Simulation summary

crystal	symmetry	functional	calculated band gap [eV]	measured
CuPt-ordered Ga2PAs	R3m	DFT-PBEsol	0.72	Ga2PAs (alloy, F-43m): band gap = 2.0 eV (300 K)